First-principles data

## PtCd₂O₄ (space group Cmmm)
BEEF-vdW results
remark: doubtful
hole mass (harmonic mean over directions): 1.136 m_e

## CuMnO2 (space group P-1), +1% uniaxial strain along [100]
HSE06 hybrid DFT results
lattice constant a: 2.908 Å
lattice constant b: 3.173 Å
lattice constant c: 5.878 Å
density: 5.333 g/cm³
mean distance to the nearest neighbour: 1.863 Å
shortest distance from Mn to its first shell of neighbours: 1.923 Å
experimental value: CuMnO2 (P-1): a = 2.88 Å (2 K, neutron powder diffraction, on the paper's own axes); unstrained CuMnO2 (crednerite, C2/m): density 5.3 g/cm³